Simulation summary

HSE06 run on InAl3N3Sb (space group Pm) finished: density of states within about 0.2 eV of the Fermi energy = 0.120 states/eV per atom
LDA run on Mo (space group Im-3m), -1.5% uniaxial strain along [001] finished: density of states within about 0.2 eV of the Fermi energy = 0.643 states/eV per atom, ⟨vF⟩ = 7.822 10⁵ m/s, polarization-averaged intraband plasma energy = 8.736 eV, Drude plasma frequency for light polarized in the basal plane = 8.695 eV, Drude plasma energy ħω_p along the c axis = 8.816 eV, ⟨ρλ⟩ (orientational average) = 5.915 10⁻¹⁶ Ω m² [measured: Mo (Im-3m): product of resistivity and mean free path 7.7 10⁻¹⁶ Ω m² (film, 295 K, by Fuchs' model, Fuchs-Sondheimer fit of resistivity against thickness); unstrained Mo (Im-3m): plasma energy 7.5 eV, plasma energy 7.46 eV (Drude fit by eye to infrared optical constants)]
WC run on CSnTi3 (space group Pm-3m, #221) finished: density of states within about 0.2 eV of the Fermi energy = 1.166 states/eV per atom
HSE06 run on Ru3V2Zn (space group P4/mmm, #123), uniaxial [001] strain of -2.4% (remark: doubtful: the k-mesh, or the interpolation on it, may be too coarse) finished: density of states within about 0.2 eV of the Fermi energy = 0.332 states/eV per atom
PBEsol run on Bi2CuO6Ru (space group R3, #146), 2 GPa (remark: not the ground state; doubtful) finished: density of states within about 0.2 eV of the Fermi energy = 0.466 states/eV per atom, largest on-site spin moment = 1.109 μ_B
r2SCAN+SOC run on Ag2CaGaGe (space group I4mm, #107), at the lattice parameters of SrAg2GaGe finished: density of states within about 0.2 eV of the Fermi energy = 0.381 states/eV per atom
r2SCAN run on Al2IrRh (space group Cmme, #67) finished: density of states within about 0.2 eV of the Fermi energy = 0.469 states/eV per atom
r2SCAN run on AlCo3Ga2 (space group P4/mmm, #123) finished: density of states within about 0.2 eV of the Fermi energy = 0.539 states/eV per atom, modulus of rigidity (Hill average) = 106.6 GPa, VRH-averaged elastic modulus E = 271.8 GPa, elastic tensor component C11 = 296.4 GPa, elastic tensor component C12 = 155.3 GPa, elastic tensor component C13 = 152.8 GPa
HSE12s run on BaSr2CaPd (space group P4/mmm) finished: density of states within about 0.2 eV of the Fermi energy = 0.772 states/eV per atom
WC run on AgAl2Co4Cu (space group Cmmm, #65) finished: density of states within about 0.2 eV of the Fermi energy = 1.346 states/eV per atom, spin polarization near EF = -75.48 %, largest on-site spin moment = 1.065 μ_B
optB88-vdW run on S3SeTi2 (space group Pm, #6) finished: density of states within about 0.2 eV of the Fermi energy = 0.197 states/eV per atom
rVV10 run on CaSiZn (space group I4_1md, #109) finished: density of states within about 0.2 eV of the Fermi energy = 0.462 states/eV per atom